[r2SCAN] beta-TaNO (space group P21/c) (remark: without LO-TO splitting): highest-frequency Γ mode without LO–TO splitting = 845 1/cm [experiment: highest zone-centre phonon 835 cm⁻¹ (powder, Raman at ambient conditions)]
[SevenNet-0 (machine-learned potential)] In3AlO6 (space group R3): stiffness matrix element C44 = 59.84 GPa, Poisson's ratio νH in the Hill approximation = 0.323, polycrystalline P-wave velocity = 6.167 km/s, vt (polycrystal) = 3.151 km/s, θD from the mean sound velocity = 459.0 K
[PBE] orthorhombic W₃Mo₄ (space group Fmmm), -1.6% biaxial strain in the (001) plane: maximum distance from W to its first-shell neighbors = 2.771 Å, εzz (z normal to the (001) plane) = 1.437 %
[r2SCAN] rhombohedral AgSbSSe (space group R3m), on the lattice of AgAuSSe: density of states N(E) averaged over approximately EF ± 0.2 eV = 0.393 states/eV per atom, mean carrier speed at the Fermi energy = 3.717 10⁵ m/s
[r2SCAN] orthorhombic In₂GaSb₃ (space group Imm2), +3.6% uniaxial strain along [100]: cell volume per atom = 33.6 Å³/atom
[rigid-ion Morse (force field)] BaSr2O3 (space group P-3m1), P-3m1 order with 33% unlike pairs: cell volume per atom = 18.2 Å³/atom
[PBEsol] rhombohedral SnSi₅C₆ (space group R3), +0.8% biaxial strain in the (0001) plane: εzz (z normal to the (0001) plane) = -0.195 %
[PBEsol] orthorhombic Na₂GeO₃ (space group Cmc2₁), -1.5% biaxial strain in the (001) plane: conduction-band effective mass = 0.42 m_e
[PBEsol] monoclinic ordered Zr₀.₅Ti₀.₅O₂ (space group C2/m), +2.4% uniaxial strain along [010], other dimensions held: hole effective mass (harmonic mean over directions) = 2.721 m_e, E_strain = 5.914 meV atom⁻¹, uniaxial stress (tension positive) = 6.290 GPa
[PBE] trigonal Ge₂Ti₂Te₅ (space group P3̄m1), +3% uniaxial strain along [11-20]: density of states N(E) averaged over approximately EF ± 0.2 eV = 0.796 states/eV per atom
[PBE+U] monoclinic Sr₂MnZn₂F₁₀ (space group C2/m): highest spin magnetic moment among all atomic sites = 4.670 Bohr magnetons
[HSE06] trigonal Hg₆SeTe₅ (space group P3m1): calculated energy band gap = 0.00 eV
[SevenNet-l3i5 (machine-learned potential)] TiTaS2Te2, sheet, +2% biaxial strain in its plane: E_strain = 5.383 meV atom⁻¹, mean in-plane 2D stress (positive = tensile) = 1.132 N/m
[PBE] trigonal ordered IrNiGe₀.₅Si₀.₅ (space group P3m1): formation energy = -0.30 eV per atom
[PBEsol] MoN (space group P63/mmc), +0.8% biaxial strain in the (0001) plane: εzz (z normal to the (0001) plane) = -0.440 %
[MACE-MPA-0 (machine-learned potential)] GaAl3O6 (space group R3), +0.75% biaxial strain in the (0001) plane: E_strain = 1.611 meV atom⁻¹, mean in-plane stress (negative in compression) = 3.772 GPa
[LDA] trigonal Mo₃ReS₅Se₃ (space group P3m1), +1.2% uniaxial strain along [11-20]: density of states N(E) averaged over approximately EF ± 0.4 eV = 0.303 states/eV per atom
[PBEsol] cubic InH₃ (space group Pm3̄m): density of states N(E) averaged over approximately EF ± 0.4 eV = 0.123 states/eV per atom
[PET-MAD-S 1.6 (machine-learned potential)] rhombohedral ordered GaP₀.₂₅As₀.₅Sb₀.₂₅ (space group R3m): formation energy = -0.37 eV per atom
[PBEsol] rhombohedral CoNiO₂ (space group R3̄m), +0.75% uniaxial strain along [0001]: mean transverse strain ε_trans = -0.343 %
[PBEsol] tetragonal ordered InAs₀.₅P₀.₅ (space group P4̄m2) (remark: doubtful: the gap is so narrow that the bands may be crossed or inverted): calculated energy band gap = 0.06 eV
[PBEsol] Sn5Se2Te3 (space group R-3m), +1.2% uniaxial strain along [0001]: E_strain = 0.526 meV atom⁻¹, uniaxial stress (tension positive) = 0.453 GPa
[rev-vdW-DF2] Sb4SeS (space group P-3m1), on the lattice of Bi4SeS (remark: doubtful): density of states N(E) averaged over approximately EF ± 0.4 eV = 0.471 states/eV per atom
[PBE] tetragonal SrPbTi₂O₆ (space group I4mm), -1.5% uniaxial strain along [100]: c = 9.198 Å, density = 5.977 g/cm3, mean NN distance = 1.999 Å, d_min(O–first shell) = 1.765 Å, maximum distance from O to its first-shell neighbors = 1.972 Å, mean transverse strain ε_trans = 2.278 %
[PBE] cubic Hf₄C₃N (space group Pm3̄m), +1.6% biaxial strain in the (001) plane: density = 12.55 g/cm3, mean NN distance = 2.296 Å, d_min(Hf–first shell) = 2.296 Å, maximum distance from Hf to its first-shell neighbors = 2.347 Å, εzz (z normal to the (001) plane) = -0.607 %
[PBEsol] tetragonal BaSc₂HfO₆ (space group P4/mmm): formation energy = -2.97 eV per atom
[PBEsol] ZrTi6PtSi8 (space group Pm), +0.75% uniaxial strain along [001]: cell volume per atom = 14.9 Å³/atom
[TPSS] orthorhombic AgCuAs₂S₂ (space group Pmn2₁): density of states N(E) averaged over approximately EF ± 0.4 eV = 0.089 states/eV per atom
[SevenNet-l3i5+D3(BJ) (machine-learned potential)] hexagonal GaP (remark: without LO-TO splitting): highest-frequency Γ mode without LO–TO splitting = 346 1/cm [experiment: GaP (zinc blende, F-43m): highest zone-centre phonon 367 cm⁻¹ (Raman spectroscopy)]
[MACE-MPA-0 (machine-learned potential)] monoclinic NaCrO₂ (space group C2/m), -1.5% uniaxial strain along [001]: E_strain = 1.616 meV atom⁻¹, uniaxial stress (tension positive) = -3.203 GPa
[r2SCAN] monoclinic Y₃Sc₂In₃N₈ (space group Cm), +2% biaxial strain in the (010) plane: a-axis length = 22.42 Å, cell parameter along the b axis = 3.316 Å, c = 5.852 Å, density = 6.239 g/cm3, mean NN distance = 2.342 Å, d_min(In–first shell) = 2.326 Å
[r2SCAN] cubic Pb₂ZrSnO₆ (space group Fm3̄m): cell volume per atom = 13.9 Å³/atom